We ran DFT (r2SCAN) on AlPd/a-ZrO2 (remark: a learned potential made the glass; this method failed a lab check: effective work function on HfO₂) and found that its gate electrode EWF is 3.92 eV. When Pm-3m BaSnO3(100) covered by Fm-3m Cu(100) is calculated with r2SCAN+rVV10, the shortest interatomic distance across the interface is 2.08 Å and the interface dipole potential step ΔV is 0.654 eV. When the 2D heterostructure GaSe/WSSe is calculated with r2SCAN+rVV10 with HSE06 band edges, the E_c(GaSe) - E_c(WSSe) is -0.0290 eV. We ran r2SCAN+rVV10 on Fm-3m Pt(100) on P-4m2 AlInAs2(001) [zincblende (100)] and found that its shortest interatomic distance across the interface is 2.43 Å and its interface dipole potential step ΔV is 1.80 eV. We ran HSE06 with r2SCAN's spin-orbit shift on the 2D heterostructure ZrSeS/MoxW1−xSe2 (x = 0.25) and found that its theoretical band gap E_g of Mo0.25W0.75Se2 is 1.74 eV and its theoretical band gap E_g of ZrSeS is 1.38 eV. When the (101) surface of indium gallium nitride In4GaN5 (space group P21, No. 4) is calculated with DFT (r2SCAN), the specific surface energy is 1.58 J m⁻². We ran DFT (r2SCAN) on Si2H2Se3 (space group P61, No. 169) and found that its volume per atom is 24.5 A^3/atom. We ran r2SCAN+rVV10 on P-3m1 BaMg2Bi2(0001) covered by Fm-3m CaO(100), fit 2 and found that its W_sep is 0.707 J m⁻², its shortest interatomic distance across the interface is 2.02 Å and its interface dipole potential step ΔV is -1.57 eV. We ran HSE06 with r2SCAN's spin-orbit shift on the 2D heterostructure PtSeTe/GaS and found that its theoretical band gap E_g of GaS is 3.30 eV and its theoretical band gap E_g of PtSeTe is 1.13 eV. When the zirconium tungsten silicide Zr2W3Si (space group P4332, No. 212) is calculated with DFT (r2SCAN), the shear modulus of elasticity is 83 GPa and the E-modulus is 219 GPa. When anti-NiAs-type NbN is calculated with DFT (r2SCAN), the shear modulus of elasticity is 212 GPa and the E-modulus is 525 GPa. Measurements on NbN (hexagonal epsilon-NbN, P63/mmc) find a shear modulus of 200.5 GPa (ceramic, 300 K, ultrasonic interferometry). Measurements on NbN (ε, hexagonal, P63/mmc) find a Young's modulus of 480 GPa. When P63/mmc InGaO3(11-20) covered by Fm-3m PbF2(110) is calculated with r2SCAN+rVV10, the W_sep is 1.01 J m⁻², the shortest interatomic distance across the interface is 1.93 Å and the interface dipole potential step ΔV is -0.265 eV. When the Pnma NdScO3(100)/F-43m CdTe(110) heterojunction is calculated with r2SCAN+rVV10 with HSE06 band edges (remark: 4f levels left out), the E_v(NdScO3) - E_v(CdTe) is -2.29 eV and the E_c(NdScO3) - E_c(CdTe) is 2.54 eV. We ran r2SCAN+rVV10 on Fd-3m Ge(100) covered by Pnma SrZrO3(010) and found that its W_sep is 1.17 J m⁻², its shortest interatomic distance across the interface is 1.86 Å and its interface dipole potential step ΔV is -1.05 eV. We ran r2SCAN+rVV10 on I4mm Pb2ZrTiO6(110) [perovskite (100)] covered by Im-3m W(110) (remark: this method failed a lab check: work of separation) and found that its W_sep is 2.19 J m⁻². When Pm-3m BaSnO3(110) on P21/c As2Se3(010), fit 2 is calculated with r2SCAN+rVV10 with HSE06 band edges, the E_v(BaSnO3) - E_v(As2Se3) is -2.07 eV and the E_c(BaSnO3) - E_c(As2Se3) is -1.45 eV. When Hg3AlTe3Br3 (space group R3) is calculated with an estimate of the branch point (r2SCAN+rVV10), the branch-point energy E_BP above the valence-band edge is 1.01 eV. We ran r2SCAN with HSE06 band edges on IrTc/a-Al2O3 (remark: a learned potential made the glass; doubtful) and found that its p-SBH is 3.80 eV. When F-43m ZnS(110) covered by C2/m Pt3Si(10-1) is calculated with r2SCAN+rVV10 (remark: this method failed a lab check: work of separation), the W_sep is 1.45 J m⁻². We ran r2SCAN+rVV10 with HSE06 band edges on Fm-3m Al(100) on Pm-3m SrMnO3(100) (remark: this method failed a lab check: a barrier's change between two metals on one substrate) and found that its n-SBH is 0.00900 eV and its p-SBH is 1.94 eV. We ran r2SCAN+rVV10 on P63mc ZnO(10-10) on Cmc21 Zn2PN3(100) and found that its W_sep is 1.34 J m⁻², its shortest interatomic distance across the interface is 1.99 Å and its interface dipole potential step ΔV is 0.206 eV. We ran r2SCAN+rVV10 on Im-3m K(111) on P63/mmc AuSn(0001) and found that its W_sep is 1.02 J m⁻², its shortest interatomic distance across the interface is 3.13 Å and its contact potential difference Φ(K) − Φ(AuSn) is -2.34 eV. We ran r2SCAN+rVV10 with HSE06 band edges on the Pnma Li3PO4(101)/P63mc GaN(0001)A heterojunction and found that its E_v(Li3PO4) - E_v(GaN) is -2.25 eV and its E_c(Li3PO4) - E_c(GaN) is 2.51 eV. We ran DD-r2SCANH on SiO2 (space group P61, No. 169) and found that its minimum direct energy gap less the fundamental gap with the dielectric-dependent hybrid DD-r²SCANH is 0.18 eV. When the titanium tin nitride Ti10Sn2N5 (space group I4/mmm, No. 139) is calculated with DFT (r2SCAN), the maximum atomic magnetic moment μ_max is 0.61 μB, the J_s is 0.00 T, the abs((N_↑ − N_↓)/(N_↑ + N_↓)) at E_F is 0.00 % and the energy advantage of parallel spin alignment over the best alternative arrangement is -7 meV per magnetic atom. We ran DFT (r2SCAN) on β-MgPd3 (partner: Cu(001), face: (0 0 1)) and found that its work of adhesion W_ad on Cu(001) (r2SCAN) is 3.07 J m⁻² and its wetting ratio with the copper (001) surface calculated using the r²SCAN meta-GGA is 0.88. We ran DFT (r2SCAN) on a Sb contact on In2AsP(001) and found that its interfacial energy σ is 0.450 J m⁻². When the Fm-3m RbCl(100)/Pnma Rb2ZnCl4(001) heterojunction is calculated with r2SCAN+rVV10 with HSE06 band edges, the E_v(RbCl) - E_v(Rb2ZnCl4) is 0.188 eV and the E_c(RbCl) - E_c(Rb2ZnCl4) is 0.517 eV. We ran r2SCAN+rVV10 on P63mc GaN(10-10) covered by R-3m HgIn(10-14) (remark: this method failed a lab check: work of separation) and found that its W_sep is 1.35 J m⁻². When the Fm-3m SrS(100)/Pm-3m SrZrO3(100) heterojunction, fit 3 is calculated with r2SCAN+rVV10 with HSE06 band edges, the E_v(SrS) - E_v(SrZrO3) is 0.951 eV and the E_c(SrS) - E_c(SrZrO3) is -0.481 eV. When a W contact on GaP(001) is calculated with DFT (r2SCAN), the interfacial energy σ is 1.91 J m⁻². We ran r2SCAN+rVV10 on P-3m1 MgAl2C2(0001) covered by P42/mnm MgF2(110) and found that its W_sep is 0.666 J m⁻², its shortest interatomic distance across the interface is 1.95 Å and its interface dipole potential step ΔV is -0.117 eV.